Na5LaW4O16 (I41/a): calculated and measured properties

### Volume
| source | value | notes |
|---|---|---|
| r2SCAN meta-GGA | 14.53 Å³/atom | calculated |
| measured | 15.02 Å³/atom | 300 K, diffraction |

### Lattice constant a
| source | value | notes |
|---|---|---|
| HSE06 hybrid DFT | 11.69 Å | calculated |
| measured | 11.633 Å | 300 K, powder XRD |

### Lattice constant c
| source | value | notes |
|---|---|---|
| HSE06 hybrid DFT | 11.53 Å | calculated |
| measured | 11.543 Å | 300 K, diffraction |